| crystal | symmetry | system | theory | result | expt. |
|---|---|---|---|---|---|
| Sn2BiNbO6 | Amm2 | - | HSE06@PBE | computed energy gap 3.39 eV | - |
| 4H-SiC | - | uniaxially strained by +2.4% along [1-100] | GW (G₀W₀@PBE) | computed energy gap 2.91 eV | unstrained SiC (4H, P63mc): band gap = 3.26 eV (below 5 K) |
| MgCdPI | P3m1 | +0.5% biaxial strain in the (0001) plane | PBE+D3(BJ) | strain perpendicular to the (0001) plane -0.271 % | - |
| Ti2PdZn | P4/mmm | - | MACE-MPA-0 (machine-learned potential) | volume 15.7 Å³/atom | - |
| NaCl-type TlBr | - | - | AM05 | volume 37.0 Å³/atom | TlBr (Pm-3m): volume = 31.52 Å³/atom (diffraction) |
| MoSSe | - | 2D sheet, uniaxially strained in-plane by -1.5%, normal to a shortest lattice vector | DFT-PBE | reciprocal of the direction-averaged inverse hole effective mass 0.682 m0; E(ε) − E(0) 2.569 meV atom⁻¹; uniaxial stress (tension positive) -1.775 N/m | - |
| Ga2BAsSb2 | Imm2 | - | DFT-PBEsol | computed energy gap 0.00 eV | - |
| PdAu3Sn | P3m1 | biaxial ε_∥ = -0.75%, (0001) plane | DFT-PBE | volume 20.2 Å³/atom | - |
| InAlO3 | Pm-3m | - | DFT-PBE | average DOS within approximately ±0.2 eV of the Fermi level 0.261 states/eV per atom; Voigt–Reuss–Hill shear modulus 81.78 GPa; Hill-averaged Young's modulus 213.1 GPa; C11 266.7 GPa; C12 137.3 GPa; C44 95.65 GPa | - |
| SnTeO4 | Cmmm | - | GW (G₀W₀@PBE) | computed lowest direct bandgap 2.390 eV | - |
| NiRuAl6 | P-6m2 | - | PET-OMat-S (machine-learned potential) | K_0 125 GPa | - |
| ordered GaSe0.875S0.125 | P3m1 | biaxial ε_∥ = -2.4%, (0001) plane | HSE06@PBE | computed lowest direct bandgap 2.170 eV | - |